DFT results

Pd2Au3Ag (C2/m), (010) surface, 12.8 Å film / PBEsol / vacuum work function: 4.9 eV
defect stannite ZnIn2Se4 (I-42m), (101) surface, 10.2 Å film / r2SCAN / ionisation energy: 6.0 eV
monoclinic ordered K0.2Na0.8Cl (C2/m, #12), neutral interstitial O, 30-atom cell, from the pure elements / LDA (remark: doubtful: it includes the strain energy of another functional's geometry) / formation enthalpy: 0.7 eV
SnGeTe2 (P4/mmm), (110) surface, 9.2 Å film / WC / surface energy σ: 0.3 J/m2
monoclinic NaSbO2(001) surface (C2/c, #15), 6.6 Å film / vdW-DF-cx / EA: 3.0 eV
TiCoNiSi6 (I4mm) / PET-OMat-S (machine-learned potential) / formation energy: -0.4 eV/atom
cubic NiLuP (F-43m, #216) / PBE / calculated Eg (direct): 1.097 eV
3R-CaSi2(10-11) surface, 12.9 Å film / PBEsol / vacuum work function: 4.0 eV
rhombohedral YNaS2 (R-3m, #166) / HSE06@PBE / calculated largest eigenvalue gap in the neighborhood of the Fermi level: 3.365 eV / calculated energy gap between occupied and unoccupied states: 3.365 eV; vs measured: YNaS2 (R-3m): band gap 4.01 eV (doped, band edge in photoluminescence excitation)
monoclinic AlAg(100) surface (P2/m, #10), 3.7 Å film / EAM (force field) / surface energy σ: 1.2 J/m2
InAs, (110) film, about 9 Å thick / HSEsol / ionisation energy: 5.4 eV
orthorhombic IrNbSi (Pnma, #62) / PBEsol / cell volume per atom: 15 Å³/atom; vs measured: volume 14.76 Å³/atom (diffraction)